Formula & Symmetry & Case & Theory & Result & measured \\
\hline
Cs2Mo3O9(SeO3) & P63 & - & r²SCAN & V/N 16.2 Å³ per atom & - \\
half-Heusler MgPtSn & - & wavelength: 633, thickness: 10 & PBEsol, from the optical spectrum & conduction-electron plasma energy 7.21 eV & - \\
orthorhombic chromium(VI) oxide (CrO3) & Cmcm, #63 & - & r²SCAN+rVV10 & V/N 14.2 Å³ per atom & CrO3 (Ama2): volume = 14.71 Å³/atom (diffraction) \\
tetragonal Pd5Hg4Sb & P4/mmm, #123 & wavelength: 633, thickness: 10 & PBEsol, from the optical spectrum & conduction-electron plasma energy 5.58 eV & - \\
orthorhombic K2AgBi & Cmcm, #63 & temperature: 600, doping: 19 & GGA-PBEsol & electron inertial (conductivity) effective mass at 600 K for n = 10¹⁹ cm⁻³ 0.24 mₑ; N_v*K* (n-type, 10¹⁹ cm⁻³, 600 K) 0.9; maximum n-type power factor along the best axis at 600 K (τ = 10 fs) 23.6 μW/(cm K²); conductivity mass of holes (p = 10¹⁹ cm⁻³, T = 600 K) 1.84 mₑ; hole Fermi-surface complexity factor (carrier density 10¹⁹ cm⁻³, T = 600 K) 4.0; maximum p-type power factor along the best axis at 600 K (τ = 10 fs) 81.1 μW/(cm K²) & - \\
LiInBi & F-43m & - & r²SCAN & volumetric mass density 7.34 g/cc; cohesive energy 2.32 eV/atom; total DOS at the Fermi energy 0.275 per eV per atom & - \\
tetragonal KAgSb & P4/nmm, #129 & - & r²SCAN & magnetization M 0.00 μB/atom & - \\
triclinic Mg5ScAl7Si5N18 & P1, #1 & - & r²SCAN & formation energy from the elements -1.49 eV/atom & - \\
trigonal BaTi3Se6 & P-31m, #162 & - & GGA-PBEsol & calculated band gap E_g 0.00 eV & - \\
Ca2ScAsO6 & R-3 & - & G0W0 with spin-orbit coupling & calculated band gap E_g 6.44 eV & - \\
orthorhombic LiSrLaSe3 & Imm2, #44 & - & r²SCAN+rVV10 & magnetization M 0.00 μB/atom & - \\
rhombohedral ScTiN2 & R-3m, #166 & - & r²SCAN & volumetric mass density 4.87 g/cc; energy above the convex hull of competing phases -1 meV/atom; cohesive energy 6.64 eV/atom & - \\
hexagonal WMoTe4 & P-6m2, #187 & - & r²SCAN & highest hole effective mass in any crystal direction 7.49 mₑ; energy separation between the highest and second-highest valence bands at the VBM k-point 0.24 eV; minimum interband spacing to the next-higher band over near-edge electron states 0.22 eV; smallest separation ΔE_min to the next band for near-edge hole states 0.21 eV; larger of the average electron and hole effective masses in r2SCAN 0.79 mₑ; r2SCAN contrast between electron and hole directions 10.3 & - \\
tetragonal Ac2PtHg4In4 & P4/mmm, #123 & - & r²SCAN & V/N 26.9 Å³ per atom & - \\
rhombohedral barium tellurite (BaTeO3) & R3m, #160 & - & GGA-PBE & calculated band gap E_g 1.47 eV & BaTeO3 (P21/m): band gap = 3.7 eV (powder, diffuse reflectance) \\
orthorhombic Rb2ZnTiO4 & Cmc2_1, #36 & wavelength: 1064 & at 1064 nm, r²SCAN carried to HSE06's gap by Miller's rule & effective nonlinear coefficient d_eff at 1064 nm in the optimum phase-matching direction 2.34 pm/V; d_eff²/n³ for phase-matched SHG at 1064 nm 1.14 pm²/V²; powder SHG coefficient at 1064 nm 1.93 pm/V; maximum SHG coefficient d for parallel pump and harmonic polarizations at 1064 nm 3.34 pm/V & - \\
orthorhombic Cs2SrCl4 & Pbam, #55 & - & r²SCAN, of the electrons alone & birefringence Δn 0.014; refractive index 1.563 & - \\
rhombohedral indium(III) fluoride (InF3) & R-3c, #167 & - & r²SCAN & V/N 14.9 Å³ per atom & volume = 15.19 Å³/atom (diffraction) \\
hexagonal Rb2AgI3 & P-62m, #189 & - & r²SCAN & formation energy from the elements -1.21 eV/atom & - \\
tetragonal Li2TlAlS4 & I-4, #82 & - & HSE & magnetization M 0.00 μB/atom & - \\
hexagonal zirconium monophosphide & P6_3/mmc, #194 & - & r²SCAN & V/N 18.7 Å³ per atom & ZrP (Fm-3m): volume = 18.30 Å³/atom (diffraction) \\
hexagonal yttrium oxysulphide & - & - & r²SCAN & high-frequency dielectric constant ε_∞ 4.72; lowest zone-centre optical mode frequency 141 1/cm; highest Γ-point phonon frequency including LO–TO splitting 570 1/cm & - \\
rhombohedral HfNb4SnC4 & R-3m, #166 & - & GGA-PBEsol & V/N 13.1 Å³ per atom & - \\
tetragonal AgCuGa2Se4 & I-4, #82 & - & a calculation of effective masses (r²SCAN on HSE06's structure, without spin-orbit coupling) & lowest hole effective mass in any crystal direction 0.48 mₑ; highest hole effective mass in any crystal direction 0.97 mₑ; energy separation between the highest and second-highest valence bands at the VBM k-point 0.17 eV; minimum interband spacing to the next-higher band over near-edge electron states 1.84 eV; smallest separation ΔE_min to the next band for near-edge hole states 0.09 eV; absolute CBM offset between spin channels 0.00 eV & - \\